First-principles data

With r2SCAN+U, we obtain for FeO in Immm a V/N of 10.2 Å3/atom. When FeO (R-3m) is measured, the volume is 10.04 Å³/atom (12 K, diffraction).